DFT results

## zinc-blende boron phosphide, (110) surface, 19.2 Å thick film
hybrid DFT (HSE06) results
calculated band gap: 1.12 eV
lab value: bulk BP (adamantine, F-43m): band gap = 2.0 eV (300 K)

## α-lead fluoride, (001) surface, 11.7 Å thick film
HSE06@PBE results
calculated band gap: 5.65 eV
lab value: bulk PbF2 (phase not stated): band gap = 5.8 eV (300 K)

## α-platinum dioxide (space group P3̄m1), nanosheet, number of layers: 2
HSE03 results
calculated band gap: 2.88 eV
lab value: PtO2 (P-3m1): band gap = 1.3 eV (film, optical)

## MgZnSnSiO6 (space group R3)
RPBE results
calculated band gap: 3.05 eV

## ordered W₀.₈Mo₀.₂, film, in (100) orientation,, approximately 13 Å thick, {211} in cubic notation, with niobium replacing the outermost tungsten
DFT (PBEsol) results
calculated band gap: 0.00 eV

## chromium nitride (space group P6̄m2), (112̄0) surface, 4.0 Å thick film
DFT (PBEsol) results
remark: doubtful
calculated band gap: 0.00 eV

## 4H-SnS2 (space group P63mc), sheet, 2 layers
PBE+D3(BJ) results
calculated band gap: 1.45 eV
lab value: bulk SnS2 (4-layer polytype, P63mc): band gap = 2.22 eV (optical absorption)

## ordered LiAl₀.₂₅Ga₀.₇₅O₂ (space group C2)
HSE06@PBE results
calculated band gap: 5.12 eV

## Na₂Se₂S (space group Cmc2₁)
HSE03 results
calculated band gap: 1.42 eV

## ZrSeTe (space group P3m1), nanosheet, number of layers: 2
DFT (PBEsol) results
calculated band gap: 0.00 eV

## FeMnNi₂ (space group P4/mmm), (110) surface, 7.4 Å thick film
WC results
calculated band gap: 0.00 eV

## Li3PS4 (space group I-42m), (100) surface, 11.2 Å film
DFT (PBE) results
calculated band gap: 2.15 eV